## spinel cobalt(II) chromite (space group No. 227), on the r2SCAN+U structure
RPA results
remark: from ferromagnetic hcp Co, antiferromagnetic bcc Cr and O₂ molecules
formation energy: -2.03 eV per atom
experiment: formation enthalpy -1430 kJ/mol (298 K, thermochemical tables)

## Ti2GaN (space group P63/mmc)
HSE results
volume: 12.8 Å³ per atom

## Cs2TlAgBr6 (space group Fm-3m)
r2SCAN0 results
theoretical least direct gap: 1.03 eV
experiment: band gap 0.95 eV (double perovskite, direct, parity-forbidden transition)

## full-Heusler Cu2InMn
MS2 results
net magnetic moment: 0.99 μB per atom
experiment: saturation moment per atom 1.01 μB (L2_1 (Heusler), per Mn atom, from saturation magnetisation at 0 K, magnetic measurements)

## rutile-type chromium(IV) oxide
BLYP results
spin moment of Cr: 1.77 μB

## yttrium hexaboride (YB6) (space group No. 221)
revTPSS results
lattice constant a: 4.081 Å
experiment: a = 4.104 Å

## BiEuO9W2 (space group No. 62)
r2SCAN+D4 results
spin moment of Eu: 5.92 μB

## hexavanadium tridecaoxide (V6O13) (space group No. 12)
r²SCAN results
spin moment of V: 0.75 μB
spin moment of O: 0.14 μB

## cubic zinc monoselenide
r²SCAN results
remark: of the electrons alone, at long wavelengths
refractive index: 2.53
birefringence: 0.000
experiment: refractive index 2.4 (infrared)

## orthorhombic copper metagermanate
DFT-LDA results
static dielectric constant: 11.1

## AlCTa2 MAX phase (space group No. 194)
revPBE results
remark: without LO-TO splitting
highest zone-center phonon frequency: 653 cm⁻¹

## chalcopyrite CuGaSe2 (space group I-42d)
r2SCAN+D3 results
formation energy: -0.56 eV per atom
experiment: formation enthalpy -316.6 kJ/mol